CsKWO2F4 in Cm, +3% biaxial strain in the (001) plane | rev-vdW-DF2 | theoretical bandgap energy 2.8 eV
SrYAgSSe2 in Cmcm, on the lattice of BaYAgSSe2 | DD-RSH-CAM | theoretical bandgap energy 2.9 eV
GaPd2AgSr in I-4m2, No. 119 | r2SCAN | theoretical bandgap energy 0.0 eV
ordered BeTe0.25Se0.75 in Amm2, No. 38 | HSE06 | theoretical bandgap energy 3.1 eV
eta-Sn4Au in Ccce, No. 68, ε_[001] = +0.8%, uniaxial | HSE12+SOC | theoretical bandgap energy 0.0 eV
In2ScYN4 in P2/m, No. 10, -1.2% equibiaxial strain in (001) | TM | theoretical bandgap energy 1.8 eV
InGaAl2O6 in R-3, +0.5% uniaxial strain along [0001] | HSE06 | theoretical bandgap energy 5.0 eV
InCd2KSe4 in I-42m, No. 121, ε_biax = +3% in the (001) plane, all other strains zero | HSE06 (remark: doubtful: it relaxed to a cell whose proportions differ from the given one's by over 8%) | theoretical bandgap energy 1.4 eV
ordered IrPTe0.75S0.25 in R3, No. 146, +3% equibiaxial strain in (0001) | r2SCAN | theoretical bandgap energy 0.9 eV
TlTaF6 in Fm-3m | r²SCAN0 | theoretical bandgap energy 7.2 eV
C2F4S2 in P21/c | ωB97X | theoretical bandgap energy 9.8 eV
KRbTe in P4/nmm, No. 129 | Hartree-Fock | theoretical bandgap energy 7.9 eV
wurtzite cadmium(II) telluride, [11-20]–[1-100] shear strain: +3% | PBEsol | theoretical bandgap energy 0.6 eV [measured: CdTe (P63mc): band gap = 1.47 eV (film, UV-Vis absorption)]
Au4Se4BrCl3 in P1 | HSE06+D3(BJ) | theoretical bandgap energy 1.1 eV
In3NAs2 in I-4m2 | r2SCAN | theoretical bandgap energy 0.0 eV
CoTaNb in Imma, No. 74 | r2SCAN | theoretical bandgap energy 0.0 eV